Computed values

[HSEsol] C₂₄H₁₄N₂O₂S₂ [P2₁/c]: calculated energy band gap = 1.6 eV [experiment: C24H14N2O2S2 (P21/c): optical gap = 1.8 eV (film, UV-Vis absorption)]
[PBEsol] AuRhO2 [R-3m], +1.8% shear strain between [1-100] and [0001]: calculated energy band gap = 0.3 eV